We ran MACE-MPA-0 (machine-learned potential) on NiCoGeSi (#6) and found that its bulk elastic modulus is 165 GPa.
When Sn₂Zr₂SSe₇ (#8) ((100) in-plane biaxial strain of -4.5%) is calculated with PBE+D3(BJ), the lattice constant a is 25.50 Å, the b is 3.578 Å, the unit-cell parameter c is 6.381 Å, the mass density is 5.900 g cm⁻³, the mean nearest-neighbour (NN) spacing is 2.638 Å and the minimum distance from S to its nearest neighbors is 2.488 Å.
When wurtzite indium arsenide is calculated with DFT-PBEsol, the softest optical mode frequency at q = 0 (negative if unstable) is 36.45 cm-1.
We ran DFT-PBEsol on TaGeSi (#107) (+2% [110] uniaxial strain) and found that its density of states at the Fermi level is 0.281 states/eV per atom, its average vF is 7.725 10⁵ m/s, its elastic strain energy is 7.002 meV per atom and its tension-positive uniaxial stress is 7.184 GPa.
We ran SCAN on HfSiO₄ (hafnium silicate) (#13) (pressurized to 8 GPa) and found that its electron effective mass is 1.50 m_0.
We ran DFT-PBE on SnGeSi4N8 (Pm) (-2.4% uniaxial strain along [100]) and found that its direction-averaged hole mass mh (harmonic mean) is 1.557 m_0, its elastic strain energy is 4.161 meV per atom and its tension-positive uniaxial stress is -4.480 GPa.
We ran DFT-PBEsol on Cu₃AuO₂ (#166) and found that its elastic constant C33 is 136.1 GPa, its elastic constant C44 is 5.00 GPa, its Hill-averaged Poisson ratio is 0.480, its aggregate compressional wave velocity VP is 3.971 km s⁻¹, its aggregate shear-wave velocity VS is 0.784 km s⁻¹ and its θD^el is 111.5 K.
We ran DFT (LDA) on ZnNi₃O₄ (#223) (remark: doubtful: it includes the strain energy of another functional's geometry) and found that its formation energy from the elements is -1.21 eV/atom.
When Pt₂AlCuF₁₂ (#2) is calculated with DFT-PBEsol (remark: doubtful), the direction-averaged hole mass mh (harmonic mean) is 3.336 m_0.
We ran DFT-PBE on KLaZr2O6 (Fm-3m) and found that its energy relative to the Pmma phase is 126.4 meV per atom.
When ZnHg₂S₂Se (#44) is calculated with PET-OMat-S (machine-learned potential), the atomic volume is 25.7 Å³/atom.
We ran DFT-PBEsol on SnFeSr₂O₆ (#123) and found that its largest single-site spin moment (m_max) is 2.821 μ_B.
We ran DFT-HSE06 on Ti₂PbBaO₆ (#25) and found that its theoretical minimum direct energy gap is 3.458 eV.
We ran GW (G₀W₀@LDA) on InGaN2 (P3m1) and found that its theoretical band gap Eg is 1.01 eV. Experimentally, In0.5Ga0.5N (alloy, wurtzite, P63mc) has a band gap of 1.75 eV (film, 295 K, optical absorption).
When SnK₄S₄ (#215) ((001) in-plane biaxial strain of +1.5%) is calculated with WC, the theoretical minimum direct energy gap is 1.812 eV.
We ran PET-MAD-S 1.6 (machine-learned potential) on Ru₂TaTi (#123) and found that its softest optical mode frequency at q = 0 (negative if unstable) is 125.9 cm-1.
When TaSbO₅ (#6) ((100) in-plane biaxial strain of +0.8%) is calculated with HSE06@PBE, the theoretical band gap Eg is 3.15 eV.
When a 2D form of Mo₂S₃Se is calculated with DFT-r2SCAN (remark: doubtful), the E_vac − E_VBM is 5.73 eV.
When CuIr (#187) (-1.5% [1-100] uniaxial strain) is calculated with DFT-PBEsol, the atomic volume is 13.0 Å³/atom.
When antifluorite sodium oxide (+2.4% [111] uniaxial strain) is calculated with PET-OMat-S+D3(BJ) (machine-learned potential), the elastic strain energy is 1.606 meV per atom and the tension-positive uniaxial stress is 1.560 GPa.
When Mn4Co3AgO12 (R-3) is calculated with PBE+U, the lattice constant a is 10.49 Å and the unit-cell parameter c is 6.346 Å.
When Al₅Cu₂Ni₃ (#123) (-1.5% [110] uniaxial strain) is calculated with DFT-PBEsol (remark: doubtful), the elastic strain energy is 1.603 meV per atom.
When L12 Pt₃V is calculated with DFT-PBE, the lattice constant a is 3.917 Å, the mass density is 17.58 g cm⁻³, the mean nearest-neighbour (NN) spacing is 2.770 Å, the minimum distance from Pt to its nearest neighbors is 2.770 Å and the distance from Pt to its farthest first-shell neighbor is 2.770 Å. In experiments on Pt3V (Pm-3m), a = 3.87 Å (diffraction).
We ran rev-vdW-DF2 on Cu₃GeO₄ (#12) and found that its mass density is 5.492 g cm⁻³, its mean nearest-neighbour (NN) spacing is 1.952 Å, its lattice constant a is 5.400 Å, its b is 5.370 Å, its unit-cell parameter c is 13.73 Å and its lattice parameter β (conventional cell) is 96.17 °.